Calculated properties

| crystal | symmetry | case | functional | remark | result | experiment |
|---|---|---|---|---|---|---|
| TiWCo4 | F-43m | +2.25% biaxial strain in the (111) plane | PBE | - | mean atomic volume 12.4 Å3/atom | - |
| rhombohedral B4C | - | - | PET-OMat-S (machine-learned potential) | - | formation energy from the elements -0.02 eV per atom | formation enthalpy -71.1 kJ/mol, or -0.147 eV/atom (298.15 K) |
| Li4SrSe2Br2 | P4/mmm | - | HSE06@PBE | - | calculated direct gap E_g,dir 3.697 eV | - |
| TiSTe | - | isolated sheet, biaxial strain ε_∥ = +1% | r²SCAN | doubtful | electronic DOS in a window of about ±0.2 eV centered on the Fermi energy 0.245 states/eV per atom | - |
| rock-salt LaS | - | - | PBEsol+SOC | - | electronic DOS in a window of about ±0.2 eV centered on the Fermi energy 0.591 states/eV per atom; average v_F 6.737 10⁵ m/s | - |
| double perovskite Cs2AgInF6 | Fm-3m | - | PBEsol | - | minimum optical phonon frequency ω_min at the Γ point (imaginary modes negative) 56.67 cm-1; ε_∞ (isotropic average) 2.742; orientationally averaged refractive index in the long-wavelength limit 1.656; signed birefringence (n_ε − n_ω) 0.000 | - |
| Sr2RuNbO6 | I4/m | - | PBEsol | - | mean atomic volume 12.4 Å3/atom | - |
| MnMgSe2 | R3m | - | MACE-MPA-0 (machine-learned potential) | not the ground state | formation energy from the elements -0.85 eV per atom | - |
| Ti3VO6 | Pm | -1% uniaxial strain along [010] | PET-OMat-S (machine-learned potential) | doubtful: it relaxed to a cell whose proportions differ from the given one's by over 8% | energy difference ΔE with respect to the unstrained lattice 0.750 meV/atom; uniaxial tensile stress (negative in compression) -2.039 GPa | - |
| Ag2CuIn | P-6m2 | under 4 GPa | r2SCAN+rVV10 | doubtful | electronic DOS in a window of about ±0.2 eV centered on the Fermi energy 0.222 states/eV per atom | - |
| GeTiO4 | Cmmm | - | HSEsol | - | calculated band gap E_g 2.79 eV | - |
| hexagonal close-packed Ag | - | biaxial ε_∥ = -3%, (0001) plane | LDA | - | mean atomic volume 15.6 Å3/atom | unstrained Ag (P63/mmc): volume 17.81 Å³/atom (diffraction) |
| GeSiO4 | P63mc | under 10 GPa | rigid-ion Morse (force field) | - | mean atomic volume 17.6 Å3/atom | - |
| ilmenite CdSnO3 | R-3 | +1.5% uniaxial strain along [0001] | LDA | - | electron effective mass m* 0.18 m₀ | - |
| YTiAl2O6 | R3 | - | r²SCAN | - | electron effective mass m* 3.98 m₀ | - |
| rock-salt RbI | Fm-3m | at 3 GPa | GW (G₀W₀@PBE) | - | calculated band gap E_g 6.21 eV | RbI (NaCl structure, Fm-3m) at ambient pressure: band gap 6.15 eV |
| SnGe2N4 | R3m | - | PET-MAD-S 1.6 (machine-learned potential) | - | C44 118.4 GPa; ν (Hill average) 0.247; estimated Vickers hardness (empirical correlation) 19.46 GPa; longitudinal wave speed c_L in a polycrystal 7.459 km/s; S-wave velocity of the polycrystalline material 4.325 km/s; Debye temperature from elastic constants 642.2 K | - |
| BaCaTi2O6 | Fm-3m | biaxial ε_∥ = +1.5%, (111) plane | vdW-DF-cx | doubtful: the result may have an error that comes from the set-up or the analysis | electron effective mass m* 0.58 m₀ | - |
| Sr3ZrRuO7 | I4mm | - | SevenNet-l3i5 (machine-learned potential) | - | mean atomic volume 14.6 Å3/atom | - |
| CoNiO2 | R-3m | biaxial ε_∥ = -1.2%, (0001) plane | SevenNet-l3i5 (machine-learned potential) | doubtful: it relaxed to a cell whose proportions differ from the given one's by over 8% | energy difference ΔE with respect to the unstrained lattice 2.388 meV/atom; mean in-plane stress (negative in compression) -3.231 GPa | - |
| Ca2HfSnO6 | C2/m | - | r²SCAN | - | mean atomic volume 12.7 Å3/atom | - |
| MgCdS2 | R3m | +1.5% biaxial strain in the (10-10) plane | MACE-MPA-0 (machine-learned potential) | - | mean atomic volume 25.1 Å3/atom | - |
| Ni | - | under 4.5 GPa | PBEsol | - | mean atomic volume 10.2 Å3/atom | Ni (Fm-3m) at ambient pressure: volume 10.94 Å³/atom (293 K, diffraction) |
| W3Mn3Pt2 | P-6m2 | - | r²SCAN | doubtful: it includes the strain energy of another functional's geometry | formation energy from the elements 0.16 eV per atom | - |